As2 Ga3 P1 (Imm2) / DFT-PBEsol / polycrystalline longitudinal sound velocity 5.243 km/s / transverse wave speed c$_T$ in a polycrystalline solid 3.062 km/s / Debye temperature from elastic wave velocities 362.1 K
Al1 Ca1 O6 Sr1 Ta1 (F-43m) / PET-OMat-S (machine-learned potential) / polycrystalline longitudinal sound velocity 7.116 km/s / transverse wave speed c$_T$ in a polycrystalline solid 4.066 km/s / Debye temperature from elastic wave velocities 589.5 K
Ga3 In1 Sb4 (P-4m2) / DFT-PBEsol (remark: doubtful: the k-mesh, or the interpolation on it, may be too coarse) / polycrystalline longitudinal sound velocity 3.718 km/s / transverse wave speed c$_T$ in a polycrystalline solid 1.949 km/s / Debye temperature from elastic wave velocities 208.7 K
delta-vanadium mononitride / PET-MAD-S 1.6 (machine-learned potential) / polycrystalline longitudinal sound velocity 8.283 km/s / transverse wave speed c$_T$ in a polycrystalline solid 4.173 km/s / Debye temperature from elastic wave velocities 678.8 K; vs experiment: Debye temperature = 420 K (B1, calorimetric, computed per mole of metal atoms, not per mole of all atoms, low-temperature specific heat)
Sb (Pm-3m) / SevenNet-0 (machine-learned potential) / polycrystalline longitudinal sound velocity 3.387 km/s / transverse wave speed c$_T$ in a polycrystalline solid 1.882 km/s / Debye temperature from elastic wave velocities 200.9 K; vs experiment: Sb (R-3m): longitudinal speed of sound = 3.14 km/s (298 K), Debye temperature = 210 K (approximate value); Sb (α-As type, R-3m): transverse speed of sound = 1800 m/s
C15 NaPt$_2$ / DFT-r2SCAN / polycrystalline longitudinal sound velocity 4.301 km/s / transverse wave speed c$_T$ in a polycrystalline solid 2.419 km/s / Debye temperature from elastic wave velocities 307.9 K
Ag (Fm-3m) / SevenNet-l3i5 (machine-learned potential) / polycrystalline longitudinal sound velocity 3.508 km/s / transverse wave speed c$_T$ in a polycrystalline solid 1.476 km/s / Debye temperature from elastic wave velocities 189.4 K; vs experiment: longitudinal speed of sound = 3704 m/s (isotropic, derived from tabulated elastic moduli), transverse speed of sound = 1590 m/s (from measured elastic properties), Debye temperature = 225 K (fcc, bulk value)
zinc(II) oxide (R-3m), cell parameters taken from NiO / MACE-MPA-0 (machine-learned potential) / polycrystalline longitudinal sound velocity 7.028 km/s / transverse wave speed c$_T$ in a polycrystalline solid 3.392 km/s / Debye temperature from elastic wave velocities 534.2 K; vs experiment: unstrained ZnO (P63mc): longitudinal speed of sound = 6350 m/s, Debye temperature = 416 K; unstrained ZnO (wurtzite, P63mc): transverse speed of sound = 2945 m/s
Br6 Rb2 W1 (Fm-3m) / PET-OMat-S (machine-learned potential) / polycrystalline longitudinal sound velocity 1.835 km/s / transverse wave speed c$_T$ in a polycrystalline solid 0.994 km/s / Debye temperature from elastic wave velocities 100.8 K
wurtzite SiGe (P6$_3$mc) / DFT-PBE / polycrystalline longitudinal sound velocity 6.227 km/s / transverse wave speed c$_T$ in a polycrystalline solid 3.820 km/s / Debye temperature from elastic wave velocities 448.8 K
diamond cubic silicon / DFT-PBEsol / polycrystalline longitudinal sound velocity 8.691 km/s / transverse wave speed c$_T$ in a polycrystalline solid 5.140 km/s / Debye temperature from elastic wave velocities 623.9 K; vs experiment: longitudinal speed of sound = 9.05 km/s, transverse speed of sound = 5.33 km/s, Debye temperature = 645 K (compiled low-temperature limit)
half-Heusler yttrium palladium bismuthide / DFT-PBEsol / polycrystalline longitudinal sound velocity 3.946 km/s / transverse wave speed c$_T$ in a polycrystalline solid 2.127 km/s / Debye temperature from elastic wave velocities 244.2 K